Calculated properties

SrCuHf7O16 (space group P1, no. 1) by PBE0 => calculated energy gap 4.5 eV
Nb10C7(1 0 -1) (space group C2/m, no. 12) by LDA => surface formation energy 2.5 J/m2
Mg2C3 (space group C2/m, no. 12) by r²SCAN => formation energy per atom 0.1 eV/atom [experiment: Mg2C3 (Pnnm): formation enthalpy 79.5 kJ/mol (quoted from the NIST-JANAF tables)]
Sr3Al2N4 (space group Pnna), interstitial H by r2SCAN+rVV10, against HSE06's band edges => formation energy of H_i⁺ at the VBM -0.98 eV
CsHoZnSe3 (space group Cmcm, no. 63) by HSE06 (remark: 4f levels left out) => calculated smallest direct gap 3.13 eV, calculated SOC-corrected band gap 3.01 eV
AgZnInSe3 (space group Cm, no. 8) by DD-r2SCANH with spin-orbit coupling => DD-r²SCANH Eg(min. direct) − Eg(fundamental) 0.00 eV
1T-SnS2 by vdW-DF-cx => formation energy per atom -0.4 eV/atom [experiment: formation enthalpy -40 kcal/mol (298 K)]
Pt5Cu (space group Cmmm, no. 65) by r²SCAN => magnetization M 0.0 μ_B/atom
Ag2BeSiTe4 (space group I-4, no. 82) by HSEsol => magnetization M 0.0 μ_B/atom
BaSi(0 1 0) (space group Cmcm, no. 63) by r²SCAN => surface formation energy 0.3 J/m2
CaZr4Se8 (space group R-3m, no. 166) by r²SCAN => mass density 4.99 g/cc, energy above the convex hull of competing phases -2 meV/atom, cohesion energy 5.17 eV/atom, density of states at the Fermi energy 0.36 per eV per atom
cubic Nb3Sn(1 0 0) by r²SCAN (remark: on (100), next to Nb) => H2O dissociation barrier relative to the adsorbed molecule at the r2SCAN level 0.28 eV, ETS for H2O dissociation in r2SCAN -0.566 eV, r2SCAN energy of H2O fragments coadsorbed on neighboring sites -2.61 eV
HfRhSi (space group Pnma, no. 62), dilute Tc dopant by r²SCAN => enthalpy of solution of Tc -0.73 eV, heat of solution of technetium at its solubility limit 0.06 eV, volume change per Tc solute atom 1.6 Å3
Zr2NiAs2 (space group P63/mmc) by r²SCAN => elongation of the Wulff shape 1, flatness of the crystal's equilibrium form 1.06, area fraction of the dominant facet family in the Wulff shape 55 %, average surface energy γ_avg of the Wulff particle 1.45 J/m2, formation energy at a particle size of 5 nm -0.942 eV/atom, sphericity of the Wulff shape 0.95
Cr2ZrO8 (space group P-3m1, no. 164) by r²SCAN => bulk modulus B0 27 GPa
Zr6Mn7 (space group C2/m, no. 12) by r²SCAN (remark: the magnetic order is undecided) => magnetization M 0.5 μ_B/atom